Computed values

With MACE-MPA-0 (machine-learned potential), we obtain for cubic Al4SbAs3 [P-43m, cubic] (remark: without LO-TO splitting) a highest phonon wavenumber at q = 0 (without LO–TO splitting) of 328 cm-1.
Calculations on antifluorite dimagnesium carbide with DFT-PBEsol (remark: without LO-TO splitting) yield a highest phonon wavenumber at q = 0 (without LO–TO splitting) of 405 cm-1.
Calculations on rhombohedral Hf2Ti2NbN5 [R3m, rhombohedral] with PET-OMat-S (machine-learned potential) (remark: without LO-TO splitting) yield a highest phonon wavenumber at q = 0 (without LO–TO splitting) of 546 cm-1.
With EAM (force field), we obtain for cubic PdMg2 [Fm-3m, cubic] (remark: without LO-TO splitting) a highest phonon wavenumber at q = 0 (without LO–TO splitting) of 227 cm-1.
Experiment gives unstrained Ge (diamond type, Fd-3m) a highest zone-centre phonon of 301 cm⁻¹ (Raman scattering). With GFN1-xTB (tight binding), we obtain for 4H-germanium [P63/mmc, hexagonal] ((0001) plane strained biaxially by -2.4%) (remark: without LO-TO splitting) a highest phonon wavenumber at q = 0 (without LO–TO splitting) of 248 cm-1.
In experiments on unstrained Te (hexagonal (trigonal) tellurium, P3121), the highest zone-centre phonon is 141.1 cm⁻¹ (Raman). With PBE+D3(BJ), we obtain for trigonal tellurium (under uniaxial strain of -1.5% in the [1-100] direction) (remark: without LO-TO splitting) a highest phonon wavenumber at q = 0 (without LO–TO splitting) of 127 cm-1.
With PET-OMAD-S (machine-learned potential), we obtain for orthorhombic ZrTaSi2 [Pmmm, orthorhombic] (remark: without LO-TO splitting) a highest phonon wavenumber at q = 0 (without LO–TO splitting) of 402 cm-1.
Calculations on tetragonal Hf2Nb2TiC5 [I4mm, tetragonal] with PET-OMat-S (machine-learned potential) (remark: without LO-TO splitting) yield a highest phonon wavenumber at q = 0 (without LO–TO splitting) of 676 cm-1.
With PET-OMAD-S (machine-learned potential), we obtain for tetragonal TeSe [P4/mmm, tetragonal] (under uniaxial strain of -0.75% in the [110] direction) (remark: without LO-TO splitting) a highest phonon wavenumber at q = 0 (without LO–TO splitting) of 142 cm-1.
Calculations on a two-dimensional (2D) nanosheet of molybdenum disulfide (MoS2) (biaxial strain ε∥ = +2.4%) with DFT-PBEsol (remark: without LO-TO splitting) yield a highest phonon wavenumber at q = 0 (without LO–TO splitting) of 461 cm-1.
Calculations on rhombohedral CaZnNI [R3m, rhombohedral] with PET-OMat-S (machine-learned potential) (remark: without LO-TO splitting) yield a highest phonon wavenumber at q = 0 (without LO–TO splitting) of 336 cm-1.
Calculations on monoclinic In5PAs3Sb [Cm, monoclinic] with PET-MAD-S 1.6 (machine-learned potential) (remark: without LO-TO splitting) yield a highest phonon wavenumber at q = 0 (without LO–TO splitting) of 303 cm-1.
With PBE+D3(BJ), we obtain for trigonal Al4Se3S [P3m1, trigonal] (under uniaxial strain of -0.5% in the [11-20] direction) (remark: without LO-TO splitting) a highest phonon wavenumber at q = 0 (without LO–TO splitting) of 472 cm-1.
Calculations on orthorhombic BaLaAl2Ge2 [Pmm2, orthorhombic] with PET-MAD-S 1.6 (machine-learned potential) (remark: without LO-TO splitting) yield a highest phonon wavenumber at q = 0 (without LO–TO splitting) of 361 cm-1.
Calculations on trigonal Ga2Al4SbAs5 [P3m1, trigonal] with PET-OMat-S (machine-learned potential) (remark: without LO-TO splitting) yield a highest phonon wavenumber at q = 0 (without LO–TO splitting) of 359 cm-1.
With DFT-PBEsol, we obtain for a two-dimensional (2D) nanosheet of tantalum disulfide (TaS2) (biaxial strain ε∥ = +1.6%) (remark: without LO-TO splitting) a highest phonon wavenumber at q = 0 (without LO–TO splitting) of 388 cm-1.
Calculations on cubic magnesium silver antimonide (MgAgSb) [F-43m, cubic] ((001) plane strained biaxially by +2.4%) with DFT-r2SCAN (remark: without LO-TO splitting) yield a highest phonon wavenumber at q = 0 (without LO–TO splitting) of 186 cm-1.
Calculations on a two-dimensional (2D) nanosheet of scandium(III) telluride (Sc2Te3) (uniaxial Δa/a0 = -1%, with a the shortest lattice vector) with DFT-PBE (remark: without LO-TO splitting) yield a highest phonon wavenumber at q = 0 (without LO–TO splitting) of 244 cm-1.
Calculations on Ge7C [Amm2] with SevenNet-l3i5 (machine-learned potential) (remark: without LO-TO splitting) yield a highest phonon wavenumber at q = 0 (without LO–TO splitting) of 493 cm-1.
Calculations on rhombohedral AuPAsBr [R3m, rhombohedral] with PET-OMAD-S+D3(BJ) (machine-learned potential) (remark: without LO-TO splitting) yield a highest phonon wavenumber at q = 0 (without LO–TO splitting) of 393 cm-1.
Calculations on rhombohedral Ga5AlN6 [R3, rhombohedral] with GFN1-xTB (tight binding) (remark: without LO-TO splitting) yield a highest phonon wavenumber at q = 0 (without LO–TO splitting) of 500 cm-1.
When unstrained Sb (R-3m) is measured, the highest zone-centre phonon is 150.8 cm⁻¹ (single crystal, 290 K, femtosecond pump-probe reflectivity). Calculations on rhombohedral Sb [R-3m] (+2.25% biaxial strain in the (0001) plane) with DFT-r2SCAN (remark: without LO-TO splitting) yield a highest phonon wavenumber at q = 0 (without LO–TO splitting) of 146 cm-1.
Calculations on L10 CuNi [P4/mmm] (+2% uniaxial strain along [100]) with DFT-PBEsol (remark: without LO-TO splitting) yield a highest phonon wavenumber at q = 0 (without LO–TO splitting) of 289 cm-1.
With DFT-PBE, we obtain for trigonal Zn2SSe [P3m1, trigonal] (under uniaxial strain of +2% in the [11-20] direction, other dimensions fixed) (remark: without LO-TO splitting) a highest phonon wavenumber at q = 0 (without LO–TO splitting) of 279 cm-1.